Computed values

Ca3F2Br4 (space group I4/mmm) / DFT-LDA / energy of formation -2.8 eV per atom
Al4Sr (space group I4/mmm), -1.5% uniaxial strain along [001] / DFT (PBE) / density of states within about 0.2 eV of the Fermi level 0.252 states/eV per atom / energy relative to the unstrained cell 1.749 meV/atom / uniaxial stress, positive in tension -1.643 GPa
Si4C3Ge (space group Pm), +2% biaxial strain in the (001) plane / DFT (PBEsol) / density of states within about 0.2 eV of the Fermi level 0.125 states/eV per atom / energy relative to the unstrained cell 9.342 meV/atom / mean in-plane stress, positive in tension 6.110 GPa
Hg3Au (space group P6_3/mmc) / PBE+D3(BJ) / volume 22 Å³ per atom
2H-lead diiodide (space group P-3m1), -1.5% biaxial strain in the (0001) plane / PBE+D3(BJ) / strain normal to the (0001) plane 1.476 %
CaSrO2 (space group P-6m2), +2% uniaxial strain along [1-100] / DFT (PBE) / hole mass (harmonic mean over directions) 0.815 m_e
GST-124 (space group R-3m), +1.5% biaxial strain in the (10-10) plane, other dimensions held / DFT (PBEsol) / energy relative to the unstrained cell 4.709 meV/atom / mean in-plane stress, positive in tension 1.754 GPa
6H-zinc(II) sulfide, -0.8% biaxial strain in the (0001) plane / DFT (PBEsol) / energy relative to the unstrained cell 1.372 meV/atom / mean in-plane stress, positive in tension -1.319 GPa
HfSi2O6 (space group C222) / DFT (PBEsol) / calculated smallest direct gap 5.298 eV
CuLi2KS2 (space group P-6m2) / DFT (PBEsol) / lattice constant a 4.532 Å / lattice constant c 5.952 Å / density 2.834 g/cm³ / mean distance to the nearest neighbour 2.679 Å
bct Sn (space group I4/mmm) / DFT (PBEsol) / volume 26 Å³ per atom [lab value: volume = 29.51 Å³/atom (diffraction)]
HfO2 (space group Pca21) / DFT (PBEsol) / calculated band gap 4.3 eV [lab value: HfO2 (amorphous): band gap = 5.7 eV (electron energy loss spectroscopy)]
ZrBa2Si2O8 (space group P4bm), -1.5% biaxial strain in the (001) plane / DFT (PBE) / mean electron mass 0.50 electron masses
Ge3Si3N8 (space group Pm) / PET-MAD-S 1.6 (machine-learned potential) / energy of formation -0.7 eV per atom
Pd2Ag3LiH4 (space group Amm2), +1% uniaxial strain along [100] / r2SCAN meta-GGA / volume 11 Å³ per atom
Pb2Si3C3Sn2 (space group R3m), on the lattice of Ge2Si3C3Sn2 / LAK / density of states within about 0.2 eV of the Fermi level 0.215 states/eV per atom
carbon dioxide (space group C222_1) / DFT (PBEsol) / density 3.080 g/cm³ / mean distance to the nearest neighbour 1.383 Å / lattice constant a 3.896 Å / lattice constant b 7.165 Å / lattice constant c 6.799 Å / mean distance from the C site to its 4 nearest neighbours 1.392 Å [lab value: CO2 (solid, Pa-3): density = 1.53 g/cm³ (solid)]
Li2ClBr (space group P3m1), +2% biaxial strain in the (0001) plane / revPBE+D3(BJ) (remark: without LO-TO splitting) / top optical phonon 372 cm⁻¹
W4Hf9S (space group P6_3/mmc), -1% biaxial strain in the (0001) plane / DFT (PBEsol) / lattice constant a 8.498 Å / lattice constant c 8.571 Å / density 14.71 g/cm³ / mean distance to the nearest neighbour 2.695 Å / shortest distance from Hf to its first shell of neighbours 2.633 Å / longest distance from Hf to its first shell of neighbours 3.212 Å
WTa (space group P2/m) / RPBE / density of states within about 0.2 eV of the Fermi level 0.779 states/eV per atom
molybdenum trisulphide, two-dimensional crystal / DFT-LDA / electron affinity 5.6 eV
Ge3C (space group P3m1), at 8 GPa / PBEsol+D3+SOC / calculated band gap 0.0 eV
Ga2BP3 (space group Imm2), +1.5% biaxial strain in the (001) plane / MACE-MPA-0 (machine-learned potential) / volume 18 Å³ per atom
MoWS2Te2 (space group P-6m2) / DFT (PBE) (remark: doubtful: it includes the strain energy of another functional's geometry) / energy of formation -0.4 eV per atom